Computed values

Task: estimate the PBEsol result for AlYLuMg(110) surface (No. 216) (film 7.6 angstroms in thickness).
Answer: surface energy γ 1.19 J/m²

Q: What does PBEsol give for tetragonal molybdenum disilicide(110) surface (film 6.8 angstroms in thickness)?
A: The DOS at the Fermi level is 0.541 states/eV per atom.

Task: estimate the RPBE result for titanium nitride.
Answer: density of electronic states g(E) within roughly 0.2 eV on either side of the Fermi level 0.423 states/eV per atom and Fermi velocity averaged over the Fermi surface 7.066 10⁵ m/s

Experiment gives undoped GaP0.5As0.5 (alloy, F-43m) a band gap of 2.0 eV (300 K).
Task: estimate the PBE result for substitutional C on the As site (site 1 of 2) in ordered GaP₀.₅As₀.₅ (No. 160) (1 out of 8).
Answer: computed largest energy gap near the Fermi level 0.818 eV and computed electronic gap between occupied and empty levels 0.000 eV

Q: What does LDA give for zirconium triselenide (No. 11)?
A: The density of electronic states g(E) within roughly 0.4 eV on either side of the Fermi level is 0.148 states/eV per atom.

Task: estimate the optB86b-vdW result for the (11-20) surface of Pb5S4Te (R-3m) (4.3 Å film).
Answer: VBM depth below vacuum 4.96 eV

Q: What does r²SCAN give for TiScBi₂O₆ (No. 146) (remark: doubtful: it includes the strain energy of another functional's geometry)?
A: The ΔH_mix relative to BiScO₃ (R3c) and BiTiO₃ (R3c) is 15.80 meV/atom.

Task: estimate the PBE result for β-Ni₄Mo(110) surface (film 12.2 angstroms in thickness).
Answer: surface energy γ 2.47 J/m²